Calculated properties

| formula | space group | functional | remark | result | experiment |
|---|---|---|---|---|---|
| CaMnSi$_{2}$O$_{6}$ | R$\bar{3}$ | LC-ωPBE | - | net magnetic moment μ 0.50 μB per atom | - |
| Li$_{2}$O | Fm$\bar{3}$m | WC | - | mean atomic volume 8.4 Å^3/atom | volume = 8.18 Å³/atom (diffraction) |
| InAlS$_{2}$ | C2/c | DFT-PBEsol | - | direction-averaged hole mass m$_{h}$ (harmonic mean) 0.502 m_e; arithmetic mean of the Voigt and Reuss shear moduli 11.67 GPa; Young's modulus (Voigt–Reuss–Hill average) 30.09 GPa; ν$_{VRH}$ 0.289; v$_{L}$ (polycrystal) 3.271 km/s | - |
| CoRuPd$_{2}$Si$_{2}$ | P$\bar{4}$m2 | DFT-PBEsol | doubtful: the cell and its end members may not have kept one structure | E$_{mix}$ (ref. CoPdSi and RuPdSi, both P4/nmm) -5.235 meV/atom | - |